Simulation summary

- Hf2Al3 (Fdd2): DFT-r2SCAN V/N 17.9 Å³ per atom
- MnCoP (Pnma, No. 62), B_{P}, with 25% boron: DFT-PBEsol unit-cell parameter a 5.609 angstrom, b 3.386 angstrom, c lattice constant 6.524 angstrom, avg. dopant–NN distance (9 neighbors) 2.230 angstrom, relative change in volume per atom -4.557 %
- TaSTe (R3m, No. 160), freestanding sheet, 1-layer: rVV10 DOS near E_F (about ±0.2 eV) 1.039 states/eV per atom
- PtPdSe2S2 (P-1, No. 2), Br_{Se} (next to 2 Pt and 1 Se), with 25% bromine: WC (remark: doubtful) total spin moment m_s of the cell 0.014 μ_B, highest spin moment of any atom 0.007 μ_B
- HfTiZr2O8 (P1): DFT-PBE V/N 11.6 Å³ per atom
- ordered Ge1.5Si1.5C (P3m1, No. 156), (11-20) surface, 8.4 Å slab: DFT-PBE electron work function 4.35 eV
- PbGe (F-43m, No. 216), (1 1 0) surface, 6.8 Å slab: DFT-PBE E_surf 0.46 J/m^2
- Cd5SeTe4 (R3m), (11-20) surface, 9.2 Å film: DFT-r2SCAN (remark: doubtful: it includes the strain energy of another functional's geometry) E_surf 0.26 J/m^2
- BaAl2B2O7 (R32, No. 155): DFT-PBE calculated energy band gap 4.68 eV [experiment: optical gap 6.19 eV]
- LuSc2F9 (Cmmm, No. 65), neutral V_{F} (site 3 of 4), 24-atom supercell, referenced to the pure elements: SevenNet-0 (machine-learned potential) E_form 5.75 eV
- W3MoSSe7 (P3m1), neutral Se vacancy (site 4 of 7), 36-atom cell: HSE06@PBE calculated widest band gap in the vicinity of the Fermi level 0.998 eV, calculated E_LUMO − E_HOMO 0.998 eV
- NaLiTa2O6 (R3, No. 146): DFT-PBEsol (remark: doubtful) hole effective mass (harmonic mean over directions) 2.330 m_0
- HfWN2 (P-6m2), (11-20) surface, 5.5 Å film: DFT-PBE nearest-neighbor distance averaged over all atoms 2.120 angstrom, slab thickness d between the centres of the outermost atoms 4.437 angstrom, smallest interatomic separation 2.033 angstrom
- orthorhombic TiNiSi, (0 0 1) surface, 7.0 Å slab: DFT (LDA) (remark: doubtful: it includes the strain energy of another functional's geometry) E_surf 3.17 J/m^2
- magnesium metasilicate, (100) thin film, thickness ≈ 10 Å, indices referred to the ordered cell, Ge substituted for the outermost Si: vdW-DF2 valence band maximum below the vacuum level 6.97 eV
- Hf2TiNb3N6 (P3m1, No. 156), neutral V_{Ti}, 48-atom supercell, referenced to the pure elements: DFT-r2SCAN E_form 3.69 eV
- ScVAs2Br2 (Pm), sheet, 2 layers: DFT (LDA) calculated energy band gap 0.54 eV
- Ti (Fm-3m), (110) surface, 14.3 Å film: MEAM (force field) E_surf 2.59 J/m^2 [experiment: Ti (P63/mmc): mean surface energy 1.7 J/m²]
- Ga2AlP2As (P3m1), Ge substituting for Al, 1 in 4: LAK (remark: doubtful: it includes the strain energy of another functional's geometry) substitution energy E_sub 2.29 eV
- ordered Si0.875Ge0.125 (Cm, No. 8), neutral V_{Ge}, 32-atom simulation cell, Si-rich chemical potentials: PET-MAD-S 1.6 (machine-learned potential) E_form 3.55 eV
- ordered Mg0.5Cd0.5Te (P-4m2, No. 115), In_{Cd}, with 12.5% indium: DFT-PBEsol calculated widest band gap in the vicinity of the Fermi level 1.098 eV, calculated E_LUMO − E_HOMO 0.000 eV
- Sc2MgO4 (Fd-3m), neutral Mg vacancy, 28-atom cell: DFT-PBE total spin moment m_s of the cell 2 μ_B, highest spin moment of any atom 0.235 μ_B
- Mg2HgZnSe4 (Cm, No. 8): DFT-PBEsol conduction-band effective mass 0.10 m_0
- NiTiCl6 (R3), sheet, 1 layer: DFT (LDA) net magnetic moment μ 0.25 μ_B/atom
- InGaSSe (P3m1, No. 156): PET-MAD-S 1.6+D3(BJ) (machine-learned potential) V/N 25.3 Å³ per atom
- HfSnO4 (Cmmm, No. 65): DFT (LDA) calculated energy band gap 2.03 eV
- Sc3Zr3FeTe2 (Amm2): MACE-MPA-0 (machine-learned potential) V/N 21.5 Å³ per atom
- AlGaPAs (Pmm2, No. 25), neutral V_{As}, 32 atoms per supercell: RPBE (remark: doubtful: the moment doesn't fit the electron count, so bands are partly filled on this k-mesh) calculated E_LUMO − E_HOMO 0.000 eV
- monoclinic aluminum niobate (C2/m, No. 12), (0 0 1) surface, 18.5 Å slab: HSE06@PBE valence band maximum below the vacuum level 8.14 eV
- Heusler MnNi2Ge, (1 1 0) surface, 4.0 Å slab: DFT (LDA) (remark: doubtful: it includes the strain energy of another functional's geometry) E_surf 1.80 J/m^2
- Ti3CN2 (C2/c, No. 15), (0 1 0) surface, 4.5 Å slab: DFT-PBE electron work function 3.48 eV
- Ti3Hf2C2N3 (I4/mmm, No. 139), P_{C}, with 25% phosphorus: SCAN DOS near E_F (about ±0.4 eV) 0.366 states/eV per atom